Calculated properties

| Compound | Space group | System | Functional | Remark | Result | expt. |
|---|---|---|---|---|---|---|
| cubic perovskite RuSrO3 | - | - | r²SCAN | - | magnetization M 0.41 μB per atom | RuSrO3 (perovskite): saturation moment per atom = 0.32 μB (approximate, ground state) |
| GaCu2ScO4 | P-3m1 | external pressure of 3 GPa | r²SCAN | doubtful | hole effective mass (harmonic mean over directions) 1.867 mₑ | - |
| Ge2SbScO5 | P3m1 | - | SevenNet-0 (machine-learned potential) | doubtful: it includes the strain energy of another functional's geometry | enthalpy of formation -1.59 eV per atom | - |
| monoclinic Ga2Se3 | - | biaxial ε_∥ = -0.5%, (100) plane | PBE | - | lattice parameter a 6.818 Å; b-axis length 11.92 Å; c-axis length 6.740 Å; density 4.812 g/cm3; mean nearest-neighbour (NN) spacing 2.423 Å; distance from selenium to the closest atom in its first coordination shell 2.376 Å | Ga2Se3 (Cc): a = 6.661, b = 11.652, c = 6.649 Å (X-ray powder diffraction, on the paper's own axes) |
| Co3RhRu4 | Pmm2 | biaxial ε_∥ = +1%, (001) plane | SevenNet-l3i5 (machine-learned potential) | - | ΔE vs. the undeformed cell 2.465 meV atom⁻¹; mean biaxial stress (tension positive) 3.050 GPa | - |
| Al3GaIn2N6 | Cm | - | PBE+D3 | - | calculated electronic band gap 1.63 eV | - |
| PbAs2S4 | Pnma | - | LDA | - | calculated smallest direct gap 0.861 eV | - |
| CoNi3Si8 | Cmmm | +1.6% uniaxial strain along [010], other dimensions held | PBEsol | - | mean nearest-neighbour (NN) spacing 2.312 Å; distance from nickel to the closest atom in its first coordination shell 2.323 Å; d_max from Ni to its first coordination shell 2.351 Å | - |
| Ta2Sn2Pb4O13 | Imm2 | - | optB88-vdW | - | volume 14.9 Å3/atom | - |
| SnLi8O6 | P6_3cm | - | PET-OMat-S (machine-learned potential) | - | single-crystal elastic constant C44 51.07 GPa; Hill-averaged Poisson ratio 0.250; polycrystalline longitudinal sound velocity 6.542 km s⁻¹; shear sound speed (polycrystalline) 3.775 km s⁻¹; Debye temperature Θ_D from the average sound velocity 575.8 K | - |
| zeta′-SnAu5 | - | biaxial ε_∥ = -0.75%, (0001) plane | PBEsol | doubtful: the k-mesh, or the interpolation on it, may be too coarse | ΔE vs. the undeformed cell 1.295 meV atom⁻¹; mean biaxial stress (tension positive) -1.604 GPa | - |
| Ga2ZnNa6 | C2/m | - | PBEsol | - | DOS within ~0.2 eV of E_F 0.387 states/eV per atom | - |
| PtNiSi | P63/mmc | at 5 GPa | PBEsol | - | calculated electronic band gap 0.00 eV | PtNiSi (P-62m) at ambient pressure: band gap = 0 eV (metallic, no gap) |
| Al2GaScN4 | P-42m | - | rVV10 | doubtful: it includes the strain energy of another functional's geometry | enthalpy of formation -1.23 eV per atom | - |
| ordered Sn1.5Ge1.5As4 | R3 | - | SevenNet-l3i5 (machine-learned potential) | - | volume 26.6 Å3/atom | - |
| MnNa6Te4 | P6_3mc | without spin polarization | PBEsol | - | energy relative to the FM-initialized state 2517 meV per Mn atom | - |